First-principles data

crystal, symmetry, theory, remark, result, measured
NpCu4Al8, I4/mmm, DFT-r2SCAN, -, largest atomic moment 3.68 μB; magnetisation 0.00 T; size of the spin polarisation at Fermi level 0.0 %; lead of parallel spins over the best other order -10 meV per magnetic atom, -
Dy8H, No. 164, DFT-r2SCAN, 4f moments left out, largest atomic moment 0.21 μB; magnetisation 0.13 T; size of the spin polarisation at Fermi level 15 %, -
CoAl12, No. 139, DFT-r2SCAN, -, largest atomic moment 0.47 μB; magnetisation 0.00 T; size of the spin polarisation at Fermi level 0.0 %; lead of parallel spins over the best other order -13 meV per magnetic atom, -
Rb5GdO4, No. 59, DFT-r2SCAN, the magnetic order is undecided, largest atomic moment 6.81 μB; magnetisation 0.32 T; lead of parallel spins over the best other order 0.0 meV per magnetic atom, -
GdZrP, No. 139, DFT-r2SCAN, -, largest atomic moment 7.28 μB; magnetisation 0.00 T; size of the spin polarisation at Fermi level 0.0 %; lead of parallel spins over the best other order -15 meV per magnetic atom, -
GdNiAl4, No. 63, DFT-r2SCAN, -, largest atomic moment 7.13 μB; magnetisation 0.00 T; size of the spin polarisation at Fermi level 0.0 %; lead of parallel spins over the best other order -19 meV per magnetic atom, -
DyZrSb, No. 139, r²SCAN+rVV10, 4f moments left out; the magnetic order is undecided, largest atomic moment 0.04 μB; magnetisation 0.02 T; size of the spin polarisation at Fermi level 6 %; lead of parallel spins over the best other order 0.0 meV per magnetic atom, "ordered moment 4.6 μB (powder, for Dy, 2 K, neutron diffraction)"
Nb3V2Ge3, No. 193, DFT-r2SCAN, the magnetic order is undecided, largest atomic moment 0.09 μB; magnetisation 0.04 T; size of the spin polarisation at Fermi level 17 %; lead of parallel spins over the best other order 3 meV per magnetic atom, -
UGaSi, No. 74, DFT-r2SCAN, -, largest atomic moment 2.44 μB; magnetisation 0.00 T; size of the spin polarisation at Fermi level 0.0 %; lead of parallel spins over the best other order -18.2 meV per magnetic atom, -
Ni3OsIr2Pt2, No. 99, DFT-r2SCAN, the magnetic order is undecided, largest atomic moment 0.98 μB; magnetisation 0.32 T; size of the spin polarisation at Fermi level 24 %; lead of parallel spins over the best other order 0.0 meV per magnetic atom, -
MoFeP, No. 62, DFT-r2SCAN, the magnetic order is undecided, largest atomic moment 0.44 μB; magnetisation 0.00 T; size of the spin polarisation at Fermi level 0.0 %; lead of parallel spins over the best other order -4 meV per magnetic atom, -
CeAlSi2, No. 164, DFT-r2SCAN, the magnetic order is undecided, largest atomic moment 0.90 μB; magnetisation 0.00 T; size of the spin polarisation at Fermi level 0.0 %; lead of parallel spins over the best other order -1 meV per magnetic atom, -
Bi2MnO6, No. 136, r²SCAN+U, -, largest atomic moment 3.66 μB; magnetisation 0.00 T; size of the spin polarisation at Fermi level 0.0 %; lead of parallel spins over the best other order -73 meV per magnetic atom, -
Mn3Al5, No. 139, DFT-r2SCAN, -, largest atomic moment 3.16 μB; magnetisation 0.29 T; size of the spin polarisation at Fermi level 24 %; lead of parallel spins over the best other order -41 meV per magnetic atom, -
MnClF, No. 166, r²SCAN+rVV10, -, largest atomic moment 4.25 μB; magnetisation 0.00 T; lead of parallel spins over the best other order -14 meV per magnetic atom, -
D019 Fe3Sn, -, DFT-r2SCAN, -, largest atomic moment 2.78 μB; magnetisation 1.64 T; size of the spin polarisation at Fermi level 33 %; lead of parallel spins over the best other order 49 meV per magnetic atom, "ordered moment 2.2 μB (for Fe, saturation magnetisation), saturation magnetisation 1.48 T (300 K)"
O1-cobalt dioxide, No. 164, DFT-r2SCAN, the magnetic order is undecided, largest atomic moment 0.87 μB; magnetisation 0.00 T, -
Cs2EuBr4, I4/mmm, r²SCAN+rVV10, the magnetic order is undecided, largest atomic moment 6.87 μB; magnetisation 0.27 T; lead of parallel spins over the best other order 0.0 meV per magnetic atom, -
UNi10Si2, No. 129, DFT-r2SCAN, -, largest atomic moment 1.60 μB; magnetisation 0.00 T; size of the spin polarisation at Fermi level 0.0 %; lead of parallel spins over the best other order -28 meV per magnetic atom, -
NpSbO, P4/nmm, DFT-r2SCAN, -, largest atomic moment 3.27 μB; magnetisation 0.00 T; size of the spin polarisation at Fermi level 0.0 %; lead of parallel spins over the best other order -7 meV per magnetic atom, -
MnOBr, No. 59, r²SCAN+rVV10, -, largest atomic moment 3.41 μB; magnetisation 0.88 T; size of the spin polarisation at Fermi level 100 %; lead of parallel spins over the best other order 8 meV per magnetic atom, -
MnOCl, P21/m, r²SCAN+rVV10, -, largest atomic moment 3.24 μB; magnetisation 0.00 T, -
full-Heusler Ru2VSi, -, DFT-r2SCAN, the magnetic order is undecided, largest atomic moment 0.94 μB; magnetisation 0.00 T; size of the spin polarisation at Fermi level 0.0 %; lead of parallel spins over the best other order -3 meV per magnetic atom, -
B2 VFe, -, r²SCAN+rVV10, -, largest atomic moment 2.38 μB; magnetisation 0.39 T; size of the spin polarisation at Fermi level 42 %, "ordered moment 0.91 μB (for Fe, ordered alloy, average Fe moment), saturation moment per atom 0.49 μB (CuZn type, 0 K, ordered state)"